First-principles data

Formula; Symmetry; System; Functional; Remark; Result; expt.
InAlO3; Cm, monoclinic; (001)-plane biaxial strain: -2%; DFT (LDA); -; cell volume per atom 10.5 Å³ per atom; -
SiGe; R-3m; +2% uniaxial strain along [11-20]; DFT-PBE; -; "total energy per atom referenced to zero strain 3.601 meV per atom; uniaxial stress σ (positive in tension) 2.605 GPa"; -
TaV2MoS6; R3, rhombohedral; -; DFT-PBE; doubtful; "average DOS within approximately ±0.2 eV of the Fermi level 0.531 states/eV per atom; spin polarization P close to the Fermi level 15.27 %; maximum local spin moment 1.633 μ_B"; -
LaLuAl2O6; P-3m1, trigonal; -; vdW-DF-C09; -; computed direct band gap 3.562 eV; -
In2GaP2As; P3m1; -; DFT-PBEsol; -; cell volume per atom 24.5 Å³ per atom; -
ZrTiO4; P-4m2, tetragonal; -; DFT-PBE; -; computed electronic band gap 2.40 eV; ZrTiO4 (alloy, Pbcn): band gap = 3.65 eV (diffuse reflectance at room temperature)
MoWB2; I41md; -; MACE-MPA-0 (machine-learned potential); -; lowest optical-branch frequency at the BZ center (negative for an imaginary mode) 123.6 cm^-1; -
NbMoS4; -; nanosheet; DFT-PBE; -; "lattice parameter along the a axis 3.277 Å; cell parameter along the b axis 5.680 Å; average nearest-neighbor distance 2.431 Å; separation of the outermost nuclei along the surface normal 3.126 Å"; -
ReCuZnAl; P4mm, tetragonal; at 8 gigapascals; DFT-PBE; -; cell volume per atom 13.3 Å³ per atom; -
Cs5LiS6; Amm2; -; HSE06@PBE; -; computed direct band gap 2.496 eV; -
LaLuO3; P3m1, trigonal; -; LAK; doubtful; mh* (harmonic average over directions) 2.173 m_0; -
TiPtSi; Pnma, orthorhombic; (100)-plane biaxial strain: +2.4%; MACE-MPA-0 (machine-learned potential); -; "total energy per atom referenced to zero strain 17.14 meV per atom; mean biaxial stress (tension positive) 7.353 GPa"; -
MnGeS3; R3; -; DFT-PBE; not the ground state; net spin moment 0.01 μ_B/atom; -
AlBN2; P-4m2, tetragonal; (001)-plane biaxial strain: -1.2%; PET-OMat-S+D3(BJ) (machine-learned potential); -; cell volume per atom 7.9 Å³ per atom; -
MgZn2O3; P3m1, trigonal; -; GW (G0W0@PBE); -; computed electronic band gap 2.60 eV; MgZn2O3 (alloy, P63mc): band gap = 3.99 eV (film, optical transmission)
Cs3LuBr6; Fm-3m, cubic; at 1 gigapascals; DFT-r2SCAN; -; average electron effective mass 0.38 m_0; -
YN; P63/mmc, hexagonal; -; DFT (LDA); doubtful: it includes the strain energy of another functional's geometry; energy relative to the rock-salt phase 138.8 meV per atom; -
cubic ZrH2; -; -; DFT-PBEsol; -; "average DOS within approximately ±0.2 eV of the Fermi level 0.456 states/eV per atom; Fermi-surface average of vF 2.616 10⁵ m/s"; -
CdCoO2; Pmmm; -; DFT-PBEsol; doubtful: it includes the strain energy of another functional's geometry; heat of formation -0.60 eV atom⁻¹; -
Sc3Al2N5; C2/m; -0.75% uniaxial strain along [100]; DFT-PBEsol; -; "total energy per atom referenced to zero strain 0.822 meV per atom; uniaxial stress σ (positive in tension) -3.286 GPa"; -
TaMnB4; R3m, rhombohedral; (0001) in-plane biaxial strain of +2%, no out-of-plane cell relaxation; DFT-PBEsol; -; "average DOS within approximately ±0.2 eV of the Fermi level 0.403 states/eV per atom; spin polarization P close to the Fermi level 16.45 %; maximum local spin moment 1.456 μ_B; total energy per atom referenced to zero strain 12.41 meV per atom; mean biaxial stress (tension positive) 11.98 GPa"; -
WVO4; Cmmm, orthorhombic; -; DFT-PBE; -; "N(EF) 0.424 states/eV per atom; spin polarization P close to the Fermi level 67.10 %; maximum local spin moment 1.362 μ_B"; -
AgSn2As2; R-3m, rhombohedral; -; DFT (LDA); without LO-TO splitting; top zone-centre optical mode 167 cm^-1; -
TiRu2Ag; Fm-3m, cubic; -; SevenNet-l3i5 (machine-learned potential); without LO-TO splitting; top zone-centre optical mode 222 cm^-1; -
Mo3Se5S; -; sheet, +1.5% biaxial strain in its plane; DFT-HSE06; doubtful; CBM depth below vacuum 4.22 eV; -
Li6BiAs; P4/mmm, tetragonal; -; DFT-PBEsol; -; average electron effective mass 0.36 m_0; -
In2S3; R-3m, rhombohedral; -; PET-OMat-S+D3(BJ) (machine-learned potential); -; cell volume per atom 22.1 Å³ per atom; In2S3 (R-3c): volume = 21.83 Å³/atom (diffraction)
HgZnSe2; R3m; -2% biaxial strain in the (0001) plane; Stillinger-Weber (force field); -; cell volume per atom 24.7 Å³ per atom; -
In2AlPAs2; P3m1, trigonal; -; DFT-HSE06; -; computed electronic band gap 1.17 eV; -
Ba2BiIrO6; Fm-3m, cubic; -; LAK; -; maximum local spin moment 1.247 μ_B; -
LaPb2NbO6; Amm2, orthorhombic; (001)-plane biaxial strain: +0.75%; HSE06@PBE; -; computed direct band gap 4.337 eV; -
Pt2GeSi; P21/m; -; DFT-r2SCAN; -; average DOS within approximately ±0.2 eV of the Fermi level 0.227 states/eV per atom; -